- C22H14 [No. 2], external pressure of 2 GPa: HSE06+D3 calculated energy gap 1.0 eV [measured: C22H14 (P-1) at ambient pressure: optical gap 1.84 eV (single crystal, 20 K, transmission EELS)]
- 2H-WS2 [No. 194], +3.6% shear, axes [11-20] and [1-100]: rev-vdW-DF2 calculated energy gap 1.1 eV [measured: unstrained WS2 (P63/mmc): band gap 1.35 eV (indirect, bulk)]